Calculations on TlYOSe in Pmm2 with DFT-PBE yield an enthalpy of formation of -1.7 eV per atom.

With PET-MAD-S 1.6+D3(BJ) (machine-learned potential), we obtain for InAlP2 in Pmc21 a volume of 23 Å³ per atom.

With DFT-PBEsol, we obtain for ordered In0.5Ga0.5N in Cm a calculated density of 6.609 g cm⁻³, a mean distance to the closest neighbouring atom of 2.000 angstrom, a unit cell dimension a of 12.34 angstrom, a lattice constant b of 3.349 angstrom, a c-axis lattice parameter of 5.843 angstrom and an interaxial angle β in the conventional cell of 117.8 deg.

Calculations on a sheet of GaSe (two layers, turned 180°, Se over a hollow) with r2SCAN+D3(BJ) yield a valence band maximum below the vacuum level of 5.7 eV.

Calculations on Ru2CoMnO6 in R3 (1/1 superlattice) with DFT (r2SCAN) (remark: not the ground state) yield a total magnetic moment per atom of 0.8 μB per atom.

Calculations on CrTiHf2N4 in P-3m1 (2/2 superlattice) with DFT-PBE yield a volume of 11 Å³ per atom.

Calculations on ordered AlAs0.5P0.5 in P3m1 (1/1 superlattice) with PW91 yield an orientationally averaged effective hole mass (harmonic average) of 0.335 m_0.

With SevenNet-0 (machine-learned potential), we obtain for ThGeTe in I4/mmm a volume of 27 Å³ per atom.

With PBE+D3(BJ), we obtain for a nanosheet of BiSbTe3 (bilayer, 0° twist, Te atop Te) (remark: doubtful) a valence band maximum below the vacuum level of 4.9 eV.

With DFT-PBE, we obtain for AlGaS3 in Cc an orientationally averaged effective hole mass (harmonic average) of 1.543 m_0.

With DFT (r2SCAN), we obtain for a nanosheet of TaS2 (parallel-stacked bilayer with S in the hollow position) a N(E) within ~0.2 eV of EF of 0.716 states/eV per atom.

Calculations on GaScO3 in R3c with SevenNet-l3i5 (machine-learned potential) yield a volume of 11 Å³ per atom.

Calculations on GaInMn6C2 in Fm-3m (1/1 superlattice) with DFT (r2SCAN) yield a total magnetic moment per atom of 1.6 μB per atom.

With DFT-PBEsol, we obtain for GaAlPAs in Pmm2 (3/3 superlattice) an avg. distance from Al to its 4 NNs of 2.411 angstrom.

With MACE-MPA-0 (machine-learned potential), we obtain for Nb2TaHfC4 in P-6m2 (1/1 superlattice) an enthalpy of formation of -0.5 eV per atom.

Measurements on AgNaO (I-4m2) find a volume of 17.37 Å³/atom (diffraction). With DFT (r2SCAN), we obtain for AgNaO in Pmmm (1/1 superlattice) a volume of 15 Å³ per atom.

Calculations on FeMnB2 in Pmn21 with TPSS yield a N(E) within ~0.4 eV of EF of 0.538 states/eV per atom, a spin polarization near EF of -42.10 % and a highest spin magnetic moment among all atomic sites of 1.837 μB.

Calculations on Co2WMoTa4 in P4/mmm (1/1 superlattice) with PET-OMat-S (machine-learned potential) yield an enthalpy of formation of -0.1 eV per atom.

Measurements on SrTiO3 (Pm-3m) find a volume of 11.91 Å³/atom (diffraction). Calculations on cubic SrTiO3 in Pm-3m with rigid-ion Morse (force field) yield a volume of 12 Å³ per atom.

With PBE+D3, we obtain for a sheet of Sb2Te3 (two layers, parallel, Te over Sb) a theoretical electronic band gap of 0.5 eV.

With PET-OMat-S (machine-learned potential), we obtain for ZrTiN2 in P-6m2 (3 + 3 superlattice) a volume of 11 Å³ per atom.

Calculations on ZnGeAsP in I212121 (1/1 superlattice) with mBJ yield a CBM effective mass of 0.25 m_0.

Calculations on ordered Sn0.125Ge0.125Si0.75 in P3m1 (2/2 superlattice) with r2SCAN+rVV10+SOC yield a volume of 22 Å³ per atom.

With DFT-PBEsol, we obtain for VHfO4 in Cmmm (1/1 superlattice) (remark: doubtful) a N(E) within ~0.4 eV of EF of 0.446 states/eV per atom and a spin polarization near EF of 98.21 %.

Calculations on CuPt in P4/mmm (1 + 1 superlattice) with DFT-PBEsol yield a volume of 13 Å³ per atom.

Calculations on ZrHfSiGeO8 in I-4 (1/1 superlattice) with DFT-PBE (remark: doubtful) yield an orientationally averaged effective hole mass (harmonic average) of 1.500 m_0.

Calculations on ZnCdHg2S4 in P3m1 (1 + 1 superlattice) with PET-OMat-S (machine-learned potential) yield an enthalpy of formation of -0.4 eV per atom.

With PBE0@PBE, we obtain for a nanosheet of GaInSeTe (180°-twisted bilayer, Se-on-Te stacking) (remark: doubtful) a valence band maximum below the vacuum level of 5.4 eV.

Calculations on GaIn2ScN4 in R-3m with optB88-vdW yield an orientationally averaged effective hole mass (harmonic average) of 0.465 m_0.

With DFT (r2SCAN), we obtain for InAlSb2 in P3m1 a volume of 32 Å³ per atom.

Calculations on Cu2NiCo in P4mm with DFT-PBE yield a volume of 11 Å³ per atom.

Calculations on Ni2Co2Si3Ge in Pm (1/1 superlattice) with DFT-PBEsol (remark: doubtful: it includes the strain energy of another functional's geometry) yield an enthalpy of formation of -0.5 eV per atom.